HSE12 run on Fe3Ga2 in R-3m, (11-20) slab, d_slab = 8.1 Å (remark: doubtful: it includes the strain energy of another functional's geometry) finished: surface energy per unit area = 1.3 J m-2
DFT (PBEsol) run on Sr2GeSe4 in Ama2, substitutional P impurity at the Se site (3-fold site), 1/16 substitution (remark: doubtful) finished: calculated maximum bandgap in the neighbourhood of the Fermi energy = 0.894 eV; vs experiment: undoped Sr2GeSe4 (Ama2): band gap = 2.0 eV (optical)